At the PBE+D3(BJ) level, an atomically thin sheet of ZrSeTe (space group R3m, No. 160) (3-layer stack) (remark: doubtful) shows an electron affinity of 5.23 eV.
According to PET-MAD-S 1.6 (machine-learned potential), LiMgF3 (space group Cmcm) has a highest zone-centre vibration of the computed cell of 539.6 cm⁻¹.
According to GGA-PBEsol, Ba-site Li (Li_Ba) in cubic perovskite barium tin oxide (substitution level 1/8) has a calculated widest gap near the Fermi level of 0.776 eV and a calculated gap between filled and empty levels of 0.000 eV. As measured, undoped BaSnO3 (perovskite, Pm-3m) has a band gap of 3.1 eV.
At the DFT-LDA level, the (1 0 1) surface of dihafnium silicide (space group I4/mcm, No. 140) (14.0 Å slab) shows a mean distance to the nearest neighbour of 2.673 Å, a distance between the film's outermost nuclei of 12.47 Å and a shortest distance between two atoms of 2.562 Å.
According to GGA-PBEsol, the (11-20) surface of ZnGaPS (space group R3m, No. 160) (3.8 Å slab) has an ionization potential of 5.84 eV.
At the PET-MAD-S 1.6 (machine-learned potential) level, In2AlPSb2 (space group P3m1, No. 156) shows a lowest optical phonon at the zone centre (negative if imaginary) of 31.47 cm⁻¹.
According to GGA-PBE, the (11-20) surface of 6R-calcium digermanide (space group R-3m, No. 166) (8.0 Å slab) (remark: doubtful: it includes the strain energy of another functional's geometry) has a surface energy of 0.75 J/m2.
According to MACE-MPA-0+D3(BJ) (machine-learned potential), MgZnHf2O6 (space group R3, No. 146) has a volume of 11.5 Å³/atom.
According to MACE-MPA-0 (machine-learned potential), a neutral Co-on-Ru antisite in RuCo3Si4 (space group R3) (32-atom cell, from the pure elements) has a formation energy of 0.19 eV.
According to GGA-PBE, an atomically thin sheet of VCr3O4Cl4 has a mean in-plane Young's modulus of the sheet of 118.4 N/m, a largest spin moment on one atom of 2.443 μB and an energy of mixing from CrOCl and VOCl as such sheets of 4.865 meV/atom.
According to PBE+D3(BJ), Sb-site Sn (Sn_Sb) (next to 1 Al and 3 Ga) in GaAl2AsSb2 (space group P3m1, No. 156) (substitution level 1/8) has a calculated gap between filled and empty levels of 0.000 eV.
At the optB88-vdW level, HfTiTe4 (space group C2/m, No. 12) shows a volume of 30.2 Å³/atom.
At the PET-MAD-S 1.6 (machine-learned potential) level, the (1 1 0) surface of rutile germanium oxide (space group P42/mnm, No. 136) (6.3 Å slab) shows a surface energy of 0.92 J/m2.
At the DFT-LDA level, an atomically thin sheet of Janus SnSSe (2-layer stack) (remark: doubtful) shows an ionization potential of 6.40 eV.
According to GGA-PBEsol, the (1 1 0) surface of Pb2SSe (space group P4/mmm, No. 123) (6.0 Å slab) has a mean distance to the nearest neighbour of 2.733 Å, a distance between the film's outermost nuclei of 2.856 Å and a shortest distance between two atoms of 2.662 Å.
At the SevenNet-0 (machine-learned potential) level, GaScAl2O6 (space group R3, No. 146) shows a formation energy of -2.84 eV/atom.
According to GGA-PBEsol, GdBi2O4I (space group P4/mmm, No. 123) has a lattice constant a of 3.918 Å and a lattice constant c of 9.506 Å. As measured, GdBi2O4I (P4/mmm) has a = 3.926, c = 9.578 Å (diffraction).
At the GGA-PBEsol level, neutral antisite Ga on the P sublattice (Ga_P) (next to 1 Al and 3 Ga) in GaAlP2 (space group R3m, No. 160) (28-atom supercell, referenced to the pure elements) (remark: doubtful: it includes the strain energy of another functional's geometry) shows a formation energy of 2.95 eV.
At the AM05 level, Cl-site S (S_Cl) in potassium hexachloropalladate (space group Fm-3m, No. 225) (4.17% S substitution) shows a net spin moment of the cell of 1 μB and a largest spin moment on one atom of 0.845 μB.
At the GGA-PBE level, a neutral Cu monovacancy (V_Cu) in AlCu (space group P4/mmm, No. 123) (32-atom host supercell, Al-rich regime) shows a formation energy of -0.12 eV.
According to PBE+D3(BJ), the (1 1 0) surface of AlGaAs2 (space group P4/mmm, No. 123) (13.4 Å slab) has a work function of 4.65 eV.
According to SCAN, tricalcium tungstate (space group P21/c, No. 14) (remark: doubtful: it includes the strain energy of another functional's geometry) has a formation energy of -3.08 eV/atom. Experiment gives it a formation enthalpy of -2933 kJ/mol (298 K).
According to LAK, LiAgH2F4 (space group P2/m, No. 10) (remark: doubtful: it includes the strain energy of another functional's geometry) has an energy of mixing from AgHF2 and LiHF2 in the R-3m structure of 19.66 meV/atom.
At the AM05 level, Be4NiSi (space group F-43m, No. 216) (remark: doubtful) shows a density of states within about 0.4 eV of the Fermi level of 0.256 states/eV per atom.